Task: estimate the SevenNet-0 (machine-learned potential) result for BaSnO2 (space group R3m) (remark: without LO-TO splitting).
Answer: ω_max(Γ) 441 cm⁻¹

Task: estimate the r2SCAN result for Li2CdSnS4 (space group Pmn21) (under biaxial strain of +3.6% in the (001) plane, other dimensions fixed) (remark: without LO-TO splitting).
Answer: ω_max(Γ) 363 cm⁻¹

In the lab, InN (F-43m) shows a highest zone-centre phonon of 457 cm⁻¹ (film, Raman scattering).
Q: What does PBEsol give for B1 indium nitride (under biaxial strain of +1.5% in the (001) plane, other dimensions fixed) (remark: without LO-TO splitting)?
A: The ω_max(Γ) is 284 cm⁻¹.

Experimentally, VS2 (P-3m1) has a highest zone-centre phonon of 390 cm⁻¹ (powder, 5 K, far-infrared absorption in a CsI pellet).
Q: What does PBE+D3(BJ) give for VS2 (space group P-3m1) (remark: without LO-TO splitting)?
A: The ω_max(Γ) is 450 cm⁻¹.

Q: What does PBE give for Pb2SiGe3 (space group Cm) (remark: without LO-TO splitting)?
A: The ω_max(Γ) is 342 cm⁻¹.

Experimentally, CsBr (Pm-3m) has a highest zone-centre phonon of 76.39 cm⁻¹ (measured phonon dispersion).
Q: What does LDA give for B1 cesium bromide (remark: without LO-TO splitting)?
A: The ω_max(Γ) is 84 cm⁻¹.

Task: estimate the PBE+D3(BJ) result for alpha-BeI2 (space group Ibam) (remark: without LO-TO splitting).
Answer: ω_max(Γ) 499 cm⁻¹

Q: What does PET-MAD-S 1.6 (machine-learned potential) give for Ga4SbP4As (space group R3m) (remark: without LO-TO splitting)?
A: The ω_max(Γ) is 362 cm⁻¹.

Task: estimate the optB88-vdW result for L10 iron platinum (space group P4/mmm) (remark: without LO-TO splitting).
Answer: ω_max(Γ) 226 cm⁻¹

Task: estimate the PBE result for Ge3Si (space group R3m) (under biaxial strain of +2.4% in the (11-20) plane) (remark: without LO-TO splitting).
Answer: ω_max(Γ) 368 cm⁻¹

Task: estimate the PET-MAD-S 1.6 (machine-learned potential) result for BaCaPd2Si2 (space group Pmm2) (remark: without LO-TO splitting).
Answer: ω_max(Γ) 347 cm⁻¹

Task: estimate the PET-MAD-S 1.6 (machine-learned potential) result for TaSiC2 (space group P3m1) (remark: without LO-TO splitting).
Answer: ω_max(Γ) 836 cm⁻¹

In the lab, Li3AsO4 (Pnma) shows a highest zone-centre phonon of 888 cm⁻¹ (powder, infrared absorption).
Q: What does PBEsol give for lithium arsenate (space group I4/mmm) (remark: without LO-TO splitting)?
A: The ω_max(Γ) is 748 cm⁻¹.

In experiments on unstrained CuCl (F-43m), the highest zone-centre phonon is 166 cm⁻¹ (4.2 K, inelastic neutron scattering).
Q: What does GFN1-xTB (tight binding) give for wurtzite copper(I) chloride (space group P63mc) (under uniaxial strain of -1% in the [1-100] direction) (remark: without LO-TO splitting)?
A: The ω_max(Γ) is 256 cm⁻¹.

Task: estimate the optB88-vdW result for delta-hafnium nitride (under biaxial strain of -1.2% in the (001) plane) (remark: without LO-TO splitting).
Answer: ω_max(Γ) 529 cm⁻¹

Q: What does PET-OMat-S (machine-learned potential) give for Zn2MnGe2 (space group Imm2) (remark: without LO-TO splitting)?
A: The ω_max(Γ) is 244 cm⁻¹.